We ran HSE06 on Ti3C2O (space group C2/m) and found that its E$_{form}$ is -1.64 eV/atom.

When aluminum monoxide (space group Imm2) ((010) plane strained biaxially by -2%) is calculated with r²SCAN (remark: doubtful), the effective mass of electrons is 0.66 m₀.

Experimentally, YbNbO4 (monoclinic fergusonite, C2/c) has a band gap of 4.9 eV (powder, UV-vis diffuse reflectance). When YbNbO4 (space group I41/amd) is calculated with mBJ (remark: 4f levels left out), the theoretical min. direct gap is 5.138 eV.

When Zr$_{3}$Pb$_{4}$O$_{10}$ (space group I4/mmm) is calculated with TASK, the theoretical electronic band gap is 3.48 eV.

We ran r²SCAN on WNbTaHfC$_{4}$ (space group Cm) (-0.5% [001] uniaxial strain) and found that its N(E) within ~0.2 eV of E$_{F}$ is 0.296 states/eV per atom, its elastic strain energy is 0.448 meV per atom and its uniaxial stress (tension positive) is -2.558 GPa.

When TlBa$_{2}$SbO$_{6}$ (space group P4/mmm) (P4/mmm configuration, 33% heteroatomic pairs) is calculated with r²SCAN, the density ρ is 7.601 g/cc and the ⟨d$_{NN}$⟩ is 2.215 Å.

We ran HSE06 on MgCuSTe (space group P4/mmm) and found that its volume per atom is 19.9 Å³/atom.

We ran GGA-PBEsol on CoFe$_{4}$Mn$_{3}$ (space group P2/m) (at 20 gigapascals) and found that its volume per atom is 10.0 Å³/atom.

When C$_{20}$H$_{10}$N$_{4}$O$_{2}$ (space group P$\bar{1}$) (at 3 gigapascals) is calculated with M08-SO, the theoretical electronic band gap is 4.02 eV.

We ran TASK on C6H14P4O4Te2 (space group P-1) (+2.4% biaxial strain in the (001) plane) and found that its theoretical electronic band gap is 0.81 eV.

We ran GGA-PBEsol on Bi$_{3}$AuPd$_{4}$Ba$_{2}$ (space group P$\bar{4}$m2) (constrained to the Ba$_{2}$Pd$_{4}$AuSb$_{3}$ lattice) and found that its N(E) within ~0.2 eV of E$_{F}$ is 0.451 states/eV per atom.

Experiment gives unstrained Co2B (I4/mcm) an ordered moment of 0.764 μB (for Co, saturation magnetization). We ran GGA-PBEsol on Co2B (space group I4/mcm) (+1.2% biaxial strain in the (001) plane) and found that its N(E) within ~0.2 eV of E$_{F}$ is 1.162 states/eV per atom, its spin polarization P close to the Fermi level is -51.08 %, its max. atomic spin moment m$_{s}$ is 0.903 μB, its MAE per atom (> 0 for easy axis) is -0.023 meV per atom, its uniaxial magnetocrystalline anisotropy constant K$_{u}$ (positive for easy axis) is -0.440 MJ/m³ and its orbital magnetic moment of the most magnetic element is 0.034 μB.

When Al$_{2}$Co (space group I4/mmm) (constrained to the RuAl$_{2}$ lattice) is calculated with r²SCAN, the N(E) within ~0.2 eV of E$_{F}$ is 0.135 states/eV per atom, the spin polarization P close to the Fermi level is 59.12 % and the max. atomic spin moment m$_{s}$ is 1.159 μB.

When Co$_{4}$P$_{4}$Se$_{3}$S (space group R3) (constrained to the Rh$_{4}$P$_{4}$Se$_{3}$S lattice) is calculated with HLE16, the direction-averaged hole mass m$_{h}$ (harmonic mean) is 0.423 m₀.

We ran revPBE0 on C$_{4}$H$_{10}$N$_{2}$O$_{2}$ (space group Pnma) ((100) plane strained biaxially by +0.8%) and found that its theoretical electronic band gap is 6.97 eV.

We ran r²SCAN on Al$_{2}$NiFe$_{2}$B$_{2}$ (space group Cmmm) and found that its N(E) within ~0.2 eV of E$_{F}$ is 0.339 states/eV per atom, its spin polarization P close to the Fermi level is -1.62 % and its max. atomic spin moment m$_{s}$ is 1.581 μB.

We ran r2SCAN+D4+SOC on Cd2Hg2STe3 (space group P3m1) (-0.5% biaxial strain in the (0001) plane) and found that its elastic strain energy is 0.377 meV per atom and its average in-plane stress (tensile positive) is -0.377 GPa.

When C$_{24}$H$_{12}$B$_{2}$N$_{4}$S$_{4}$ (space group P$\bar{1}$) is calculated with r2SCAN+D3(BJ) (remark: without LO-TO splitting), the highest optical phonon frequency at Γ is 3212 1/cm.

We ran r²SCAN on WNbCN (space group Pm) ((001) plane strained biaxially by -1%) and found that its d$_{max}$ from W to its first coordination shell is 2.102 Å and its lattice strain perpendicular to the (001) planes is 0.767 %.

We ran GGA-PBEsol on ZnCu$_{2}$SiTe$_{3}$S (space group Pc) and found that its effective mass of electrons is 0.11 m₀.

We ran MS-B86bl on NiAu (space group R-3m) and found that its N(E) within ~0.2 eV of E$_{F}$ is 0.779 states/eV per atom, its mean Fermi speed is 3.932 10⁵ m/s, its spin polarization P close to the Fermi level is -62.07 % and its max. atomic spin moment m$_{s}$ is 0.864 μB.

Experiment gives In0.5Ga1.5O3 (alloy, monoclinic beta-Ga2O3 type (dominant), C2/m) a band gap of 4.55 eV (film). We ran GGA-PBEsol on Ga$_{3}$InO$_{6}$ (space group Cm) and found that its theoretical min. direct gap is 1.787 eV.

When Cu2CoAl2 (space group I4/mmm) is calculated with PET-OMat-S (machine-learned potential), the volume per atom is 13.0 Å³/atom.

When LaBaNaBr$_{6}$ (space group P3) ((0001) plane strained biaxially by -1%) is calculated with HSE06, the lattice strain perpendicular to the (0001) planes is 1.100 %.